TiMn₅Sn₂ (Amm2, No. 38) (+3% isotropic strain within the (100) plane) was studied in PBE (remark: doubtful), where its volume equals 15.2 Å³ per atom.

Pt₃PO₄F₃ (R3, No. 146) was studied in MACE-MPA-0 (machine-learned potential), where its shear modulus (Hill average) equals 15.63 GPa, its Young's modulus (Hill average) equals 39.34 GPa, its elastic constant C11 equals 34.12 GPa, its elastic constant C12 equals 15.49 GPa, its elastic constant C13 equals 21.23 GPa and its elastic constant C33 equals 83.44 GPa.

NbO2 (C2/m) was studied in r2SCAN, where its energy of formation equals -2.80 eV per atom. In the lab, NbO2 (α, I41/a) shows a formation enthalpy of -795.3 kJ/mol, or -2.748 eV/atom (298 K).

ordered MoS₀.₈Se₁.₂ (P-3m1, No. 164) was studied in r2SCAN, where its calculated band gap equals 0.00 eV.

ordered W₀.₅Mo₀.₅Se₂ (P-6m2, No. 187) was studied in PBE+D3(BJ), where its static permittivity equals 14.0.

ScNbO₄ (P-4m2, No. 115) was studied in MS2, where its calculated smallest direct gap equals 2.508 eV. In experiments on ScNbO4 (P2/c), the optical gap is 4.8 eV (from a fit with excitons, not a Tauc plot, at room temperature, by diffuse reflectance, on a powder).

Within PBE, AgMnAsS₃ (Cc, No. 9) (fixed AgHgAsS₃ cell) is found to have a mean distance to the nearest neighbour of 2.379 Å and a mean distance from the Mn site to its 4 nearest neighbours of 2.455 Å.

Within r2SCAN, wurtzite Si₀.₅Ge₀.₅ (P6₃mc, No. 186) is found to have a shear modulus (Hill average) of 63.50 GPa, a Young's modulus (Hill average) of 152.9 GPa, an energy relative to the I-4m2 structure of 21.75 meV/atom, a Poisson's ratio (Hill average) of 0.204 and a Vickers hardness (empirical estimate) of 9.589 GPa.

Within PET-MAD-S 1.6 (machine-learned potential), galena (PbS) (Fm-3m) (+0.8% uniaxial strain along [001]) is found to have a volume of 26.9 Å³ per atom. When unstrained PbS (Fm-3m) is measured, the volume is 26.06 Å³/atom (250 K, diffraction).

ordered Ta₀.₅Nb₀.₅WS₄ (P1, No. 1) (-1% isotropic strain within the (100) plane) was studied in r2SCAN+D3(BJ) (remark: doubtful: the average over energy may be far from the value at the Fermi level itself, and can even change the other way), where its density of states within about 0.4 eV of the Fermi level equals 0.383 states/eV per atom.

Within rVV10, SrGa₂Al₂ (C2/m, No. 12) is found to have a density of states within about 0.2 eV of the Fermi level of 0.245 states/eV per atom.

Within PBEsol, Pb₃PSb (P3m1, No. 156) (at 2 GPa) is found to have a lattice constant a of 4.200 Å, a lattice constant c of 9.226 Å, a density of 9.121 g/cm³, a mean distance to the nearest neighbour of 2.889 Å and a mean distance from the Pb site to its first shell of neighbours of 3.325 Å.

MnNiP (P-62m, No. 189) (-3.6% isotropic strain within the (0001) plane) was studied in revTPSS, where its density of states within about 0.2 eV of the Fermi level equals 0.500 states/eV per atom, its spin polarisation near the Fermi level equals -41.08 % and its largest spin moment on one atom equals 2.159 μB.

CuAu-ordered GaSb₀.₅As₀.₅ was studied in PBEsol, where its lattice constant a equals 4.167 Å, its lattice constant c equals 5.889 Å, its density equals 5.458 g/cm³ and its mean distance to the nearest neighbour equals 2.523 Å.

Au2NiAg (F-43m) was studied in optB88-vdW (remark: doubtful), where its density of states within about 0.2 eV of the Fermi level equals 0.518 states/eV per atom.

Au₂AgSn (P-6m2, No. 187) was studied in r2SCAN, where its density of states within about 0.2 eV of the Fermi level equals 0.489 states/eV per atom and its mean Fermi velocity equals 7.986 10⁵ m/s.

RuCoNiSi₆ (I4mm, No. 107) (at 6 GPa) was studied in PET-OMat-S (machine-learned potential), where its volume equals 13.3 Å³ per atom.

BaZrSi₂ (Amm2, No. 38) was studied in r2SCAN (remark: doubtful: it includes the strain energy of another functional's geometry), where its energy of formation equals -0.43 eV per atom.

Within PBE+D3(BJ), CdSnO2 (I4mm) is found to have a density of 5.943 g/cm³, a mean distance to the nearest neighbour of 2.182 Å, a lattice constant a of 3.892 Å, a lattice constant c of 9.707 Å and a mean distance from the Cd site to its 4 nearest neighbours of 2.297 Å.

Within PBE, HfSnSi₂O₈ (I-4m2, No. 119) is found to have a mean electron mass of 0.43 electron masses.

Within r2SCAN, a two-dimensional crystal of PtSeTe is found to have a calculated band gap of 1.19 eV.

Within MACE-MPA-0 (machine-learned potential), Ga2PSb (R3m) is found to have a volume of 25.3 Å³ per atom.

In2Al3P5 (Imm2) (-2% biaxial strain in the (100) plane) was studied in PBEsol (remark: without LO-TO splitting), where its top optical phonon equals 454 cm⁻¹.

β-FeP₄ (-1.5% isotropic strain within the (001) plane) was studied in PBEsol, where its hole mass (harmonic mean over directions) equals 0.818 m_e, its energy relative to the unstrained cell equals 8.778 meV/atom and its mean in-plane stress, positive in tension equals -6.733 GPa.